Q: What does PET-OMat-S (machine-learned potential) give for Ag$_{4}$In$_{3}$Sn (#25)?
A: The volume is 22 Å³/atom.

Q: What does PBEsol give for Ga4TaNb3O16 (I-42m)?
A: The volume is 12 Å³/atom.

Q: What does PBE+D3(BJ) give for ordered In$_{0.5}$Al$_{0.25}$Ga$_{0.25}$P (#6)?
A: The volume is 23 Å³/atom.

Task: estimate the MACE-MPA-0 (machine-learned potential) result for Li$_{2}$Sr$_{6}$SbAsO$_{12}$ (#148).
Answer: volume 14 Å³/atom

Task: estimate the MACE-MPA-0 (machine-learned potential) result for InBi (#129).
Answer: volume 32 Å³/atom
As measured, it has a volume of 29.88 Å³/atom (diffraction).

Task: estimate the PET-OMat-S (machine-learned potential) result for In2B2AlSb5 (C2221).
Answer: volume 27 Å³/atom

Q: What does PBE give for Ti$_{2}$CrN$_{3}$ (#139)?
A: The volume is 9 Å³/atom.

Q: What does PBEsol give for Ru$_{2}$PtNi$_{2}$Al$_{5}$ (#123)?
A: The volume is 13 Å³/atom.